| crystal | space group | case | method | remark | result | experiment |
|---|---|---|---|---|---|---|
| TiSb2 | I4/mcm | Mo substituting for Ti, 1 in 8 | PET-OMat-S (machine-learned potential) | - | substitutional energy 1.38 eV | - |
| InAl2N3 (11-20) | P3m1 | 8.1 Å thin film | PBE+D3 | - | electron affinity 3.97 eV | - |
| ScGe2SbS5 | P3m1 | - | optB88-vdW | - | hole effective mass mh* harmonically averaged over directions 0.957 m0 | - |
| Al3GaTeSeS2 | P1 | - | SevenNet-l3i5 (machine-learned potential) | - | K0 32 GPa | - |
| body-centered cubic molybdenum (110) | - | 13.2 Å thin film | LDA | - | E_vac − EF 4.85 eV | work function = 4.95 eV ((110) face) |
| ordered Ga0.75Al0.25As | P-4m2 | Si-on-Ga substitution (site 1 of 2), biaxial ε∥ = +1% on (001), doping level 1/12 | PBEsol | doubtful | c lattice constant 11.11 Å | - |
| MoNbS2Se2 | P3m1 | neutral S vacancy (next to 3 Mo), 24-atom cell | LDA | - | N(E) within ~0.4 eV of EF 0.487 states/eV per atom | - |
| cubic aluminium antimonide (110) | - | 13.1 Å thin film | HSE06@PBE | - | E_vac − E_VBM 5.12 eV | ionisation energy = 5.22 eV (single crystal, (110) face, 2e+17 carriers per cm³, 300 K, p-type, photoemission threshold) |
| IrSn4 (001) | Ccce | 9.5 Å thin film | PBEsol | - | specific surface energy 1.08 J/m² | - |
| NiAl5 (100) | Cmmm | 7.8 Å thin film | PBE | - | specific surface energy 1.01 J/m² | - |
| HgLiTe | Pnma | - | PET-OMAD-S (machine-learned potential) | - | cell volume per atom 23.2 Å3/atom | - |
| ordered GeSe0.5Te0.5 | P21/m | - | HSE06@PBE | - | theoretical min. direct gap 0.929 eV | - |
| MgAl | - | (11-20) film, about 9 Å thick ({110} on the underlying cubic axes), with In for the outermost Mg | PBE | - | E_vac − EF 3.98 eV | - |
| magnesium monoxide (MgO) | Fm-3m | (110)-oriented surface, 4.5 Å thin film | PBE | - | theoretical band-gap energy 1.25 eV | bulk MgO (Fm-3m): band gap = 7.8 eV (direct) |
| fluorite-type CoSi2 | Fm-3m | (111) surface, 12.4 Å film | PBE | - | specific surface energy 1.44 J/m² | - |
| CdZnSSe | Pmm2 | neutral Cd self-interstitial, relative to the pure elements, supercell of 32 atoms | PBE+D3 | doubtful: it includes the strain energy of another functional's geometry | defect formation enthalpy ΔHf 2.53 eV | - |
| δ-tungsten mononitride | P-6m2 | - | PBEsol | - | length of lattice vector a 2.847 Å; c lattice constant 2.878 Å; crystal density 16.26 g/cm³; mean distance to the closest neighbouring atom 2.185 Å; min. internuclear distance 2.185 Å | a = 2.893, c = 2.826 Å (simple hexagonal, 298 K), density = 15940 kg/m³ (hexagonal) |
| GeSiCSn (11-20) | R3m | 3.8 Å thin film | PBEsol | - | electron affinity 4.10 eV | - |
| Pb2MoWO8 | I-4 | - | WC | - | theoretical band-gap energy 2.64 eV | - |
| InGaAlP3 | P3m1 | Si substituting for Al (site 1 of 2), 1 in 6 | PBEsol | - | length of lattice vector a 3.957 Å; c lattice constant 19.31 Å; average of the 4 shortest interatomic distances from the doping site 2.314 Å; change in cell volume per atom -0.327 % | - |
| Sb6Se2Te7 | C2/m | nanosheet, 1-layer slab | r2SCAN+D3(BJ) | - | E_vac − E_VBM 5.21 eV | - |
| Rh2O3(II)-type aluminum(III) oxide (010) | - | 4.8 Å thin film | PBEsol | - | theoretical min. direct gap 2.439 eV | bulk Al2O3 (α, R-3c): band gap = 8.8 eV (300 K) |
| zinc blende gallium monophosphide | F-43m | neutral Ga self-interstitial, periodic cell with 32 atoms | PBEsol | doubtful | M_tot per cell 0.333 Bohr magnetons; largest single-site spin moment (m_max) 0.010 Bohr magnetons | - |
| rock salt lead monoselenide (110) | - | 8.6 Å thin film | RPBE | doubtful: it includes the strain energy of another functional's geometry | specific surface energy 0.15 J/m² | - |